First-principles data

Crystal & Space group & Case & Theory & Remark & V/N [Å^3/atom] & measured \\
\hline
cadmium orthogermanate (Cd2GeO4) & I-42m & - & PBEsol+D3(BJ) & - & 15.7 & Cd2GeO4 (Pnma): volume 13.54 Å³/atom (diffraction) \\
hcp cadmium & P63/mmc & -1.5% [11-20] uniaxial strain & PBEsol & - & 20.7 & unstrained Cd (P63/mmc): volume 21.59 Å³/atom (diffraction) \\
GaAl2Zn9 & P-1 & - & HSE06 & - & 15.8 & - \\
CoNiCuSn & Pmmm & - & MACE-MPA-0 (machine-learned potential) & - & 13.3 & - \\
GaV4SiC2 & P-6m2 & - & r2SCAN & - & 11.5 & - \\
Sr2SnPbSi & Pm & +2.4% biaxial strain in the (010) plane & r2SCAN & - & 32.4 & - \\
Cd2HgSe2Te & Cm & - & Stillinger-Weber (force field) & - & 29.6 & - \\
ScCdS2 & R-3m & - & PET-OMAD-S (machine-learned potential) & - & 19.4 & - \\
CaCs2S2 & Ibam & - & PET-OMAD-S (machine-learned potential) & - & 36.5 & - \\
BaSe2S & P-421m & -1% [100] uniaxial strain & HSE06 & - & 28.0 & - \\
Pt8SnGe & C2/m & - & WC & - & 17.0 & - \\
BaNaSF & P4/nmm & - & PET-MAD-S 1.6 (machine-learned potential) & - & 22.6 & - \\
AlGa4ScN6 & P3m1 & - & r2SCAN & - & 11.7 & - \\
Zn2SiO4 & I-42d & - & rigid-ion Morse (force field) & - & 11.3 & Zn2SiO4 (R-3): volume 12.52 Å³/atom (diffraction) \\
Mg3BeSeTe3 & Pmm2 & - & PBEsol & - & 28.5 & - \\
Pt3SnS4Se2Te2 & P1 & - & r2SCAN+D3(BJ) & - & 22.3 & - \\
SnAg2BeTe4 & I-4 & - & SOGGA & - & 28.9 & - \\
BeHgMg2S4 & R3m & - & SevenNet-l3i5 (machine-learned potential) & - & 21.8 & - \\
CsI2 & C2/m & - & MACE-MPA-0+D3(BJ) (machine-learned potential) & - & 53.7 & - \\
trirutile-type Bi2MgO6 & - & under biaxial strain of -1% in the (001) plane & r2SCAN & - & 12.6 & - \\
IrAuO2 & P63/mmc & - & LDA & - & 12.6 & - \\
ZnPt2Au & I-4m2 & - & PBEsol & - & 15.2 & - \\
InHCl & I4/mmm & at 4 GPa & PBEsol & doubtful: two programs disagree under PBEsol & 18.8 & - \\
SrGeAs2O8 & C2/m & - & HSE06 & - & 13.3 & - \\